Computed values

Task: estimate the DFT (r2SCAN) result for orthorhombic MnNi (space group Amm2) (uniaxially strained by +3% along [010], zero transverse strain).
Answer: highest spin moment of any atom 3.361 Bohr magnetons

Q: What does DFT-PBE give for a sheet of VS2 (on the lattice of TaS2)?
A: The highest spin moment of any atom is 0.880 Bohr magnetons, the electronic density of states near the Fermi level (within about 0.2 eV) is 0.331 states/eV per atom and the degree of spin polarisation around E_F is -39.81 %.

Q: What does PBE+U give for hexagonal Cs₃FeNi₂F₉ (space group P6₃/mmc)?
A: The highest spin moment of any atom is 3.780 Bohr magnetons.

Q: What does PBE+U give for tetragonal Li₂MnF₆ (lithium hexafluoromanganate(IV)) (space group P4₂/mnm)?
A: The highest spin moment of any atom is 2.562 Bohr magnetons.

Task: estimate the DFT-PBE result for monoclinic AgCrZrSe₄ (space group P2/m).
Answer: highest spin moment of any atom 2.758 Bohr magnetons

Q: What does DFT-PBE give for orthorhombic Sc₃Mn₂Cu₄Si₆ (space group Immm)?
A: The highest spin moment of any atom is 2.930 Bohr magnetons.

Task: estimate the rev-vdW-DF2 result for monoclinic CuSe₂O₅ (copper diselenite) (space group C2/c) ((010) plane strained biaxially by -0.75%) (remark: not the ground state).
Answer: highest spin moment of any atom 0.569 Bohr magnetons, strain energy per atom 0.392 meV atom⁻¹ and average in-plane normal stress (+ tensile, − compressive) -0.368 GPa
Measurements on unstrained CuSe2O5 (monoclinic, C2/c) find an ordered moment of 0.52 μB (single crystal, for Cu, 6 K, single-crystal neutron diffraction).

Q: What does hybrid DFT (HSE06) give for rhombohedral GdGaO₃ (gadolinium orthogallate) (space group R3c)?
A: The highest spin moment of any atom is 6.874 Bohr magnetons.